crystal; symmetry; system; theory; remark; result; measured
In2SeS; Pm; atomically thin sheet, N = 2 layers; DFT-HSE06; -; conduction band minimum below the vacuum level 4.25 eV; -
InGaAl2N4; Cm; (0 1 0) face, slab thickness = 4.9 Å; DFT-PBE; -; calculated minimum direct band gap 0.966 eV; -
scheelite-type AgReO4; -; -; SevenNet-0+D3(BJ) (machine-learned potential); -; mean atomic volume 14.4 Å³ per atom; volume = 14.18 Å³/atom (297 K, diffraction)
LaRu2Al2B; P4/mmm; Ru_Al⁰, 24-atom host supercell, chemical potentials taken from the elemental phases; PET-OMat-S (machine-learned potential); -; formation enthalpy 2.07 eV; -
Bi2O2Te; I4/mmm; (1 0 1) face, slab thickness = 11.5 Å; DFT-PBE; -; conduction band minimum below the vacuum level 3.39 eV; -
Ti3O; P-31c; -; DFT-r2SCAN; -; "lattice parameter a 5.132 angstrom; cell length c 9.472 angstrom"; a = 5.141, c = 9.533 Å (298 K)
Fe4Ni3PdB8; Cm; -; DFT-r2SCAN; doubtful; density of states within about 0.4 eV of the Fermi energy 0.357 states/eV per atom; -
CsCNS; -; (100)-cut slab, thickness ≈ 8 Å, Te substituted for the outermost S; RPBE+D3; -; VBM depth below vacuum 5.08 eV; -